DFT results

- In6TeS5, freestanding sheet: PBEsol (remark: doubtful) EA 4.45 eV
- calcium iodide (CaI2) in Pnnm, orthorhombic, (001) surface, film thickness 9.1 Å: PBEsol+D3(BJ) EA 2.44 eV
- Ga2NP (100) surface in Pmn21, orthorhombic, film thickness 5.2 Å: PW91 EA 4.05 eV
- ordered AlP0.25As0.75 (010) surface in Cm, monoclinic, film thickness 10.0 Å: HSE06@PBE EA 4.31 eV
- HfSiTe4 (110) surface in Cmc21, orthorhombic, film thickness 3.8 Å: HSE06 EA 3.44 eV
- rock-salt SrSe in Fm-3m, (110) surface, 11.0 Å film: HSE06@PBE EA 2.04 eV; vs lab value: SrSe (Fm-3m): electron affinity 1.77 eV (temperature dependence of conductivity and thermionic emission)
- HgGeSb2 in R3m, (11-20) surface, 4.5 Å film: PBEsol EA 4.41 eV
- Ge3H, freestanding sheet, Cl substituted for the outermost H atoms: PBE+D3(BJ) EA 5.63 eV
- GaAlAsSb in R3m, (11-20) surface, 8.5 Å film: HSE06 EA 3.76 eV
- xenotime-type scandium phosphate (110) surface, film thickness 4.7 Å: PW91 EA 3.86 eV
- rock-salt silver chloride (001) surface in Fm-3m, cubic, film thickness 11.1 Å: LDA EA 5.00 eV; vs lab value: AgCl (Fm-3m): electron affinity 3 eV
- InAlAsSb (11-20) surface in P3m1, trigonal, film thickness 10.8 Å: r²SCAN EA 3.98 eV
- ordered AlP0.2As0.8 (100) surface in I-4, tetragonal, film thickness 4.5 Å: LDA EA 4.96 eV
- Pt3Te2SSe3, freestanding sheet: HSE06 (remark: doubtful) EA 3.84 eV
- barium cadmium antimonide (BaCd2Sb2) in P-3m1, trigonal, (10-11) surface, film thickness 3.7 Å: LDA EA 3.20 eV
- t-zirconia (100) surface, film thickness 16.3 Å: LDA EA 2.71 eV; vs lab value: ZrO2 (phase not stated): electron affinity 2.5 eV